Simulation summary

When LuAuO2 (space group R-3m) is calculated with G0W0 with spin-orbit coupling, the calculated energy gap is 3.76 eV. We ran HSE06 on BaZr(BO3)2 (barium zirconium borate) (space group #148) and found that its calculated energy gap is 6.06 eV. When LiLu2Ir (space group #225) is calculated with r2SCAN, the calculated energy gap is 0.00 eV. We ran HSE06 on KBrF4 (potassium tetrafluoridobromate(III)) (space group #140) and found that its calculated energy gap is 5.10 eV. When NaMgBN2 (space group I-4m2) is calculated with HSE06, the calculated energy gap is 3.27 eV. We ran HSE06 on Rb2CdSnTe4 (space group I-42m) and found that its calculated energy gap is 1.51 eV. When KBeP (space group P63/mmc) is calculated with DD-RSH-CAM, the calculated energy gap is 2.27 eV. We ran PBE0 on CaCuP (space group P63/mmc) and found that its calculated energy gap is 1.21 eV. As measured, CaCuP (hexagonal, planar Cu-P sheets, P63/mmc) has a band gap of 0.9 eV (film, optical transmission and reflection). We ran HSE06 on SrTiN2 (space group #129) and found that its calculated energy gap is 1.99 eV. In the lab, SrTiN2 (P4/nmm) shows a band gap of 1.63 eV (polycrystal, optical absorption edge). When NbRu3H (space group #221) is calculated with r2SCAN, the calculated energy gap is 0.00 eV. We ran r²SCAN+rVV10 on SrHfSe3 (strontium hafnium selenide) (space group #63) and found that its calculated energy gap is 0.62 eV. When TlSn2F7 (space group P312) is calculated with r²SCAN+rVV10, the calculated energy gap is 2.80 eV.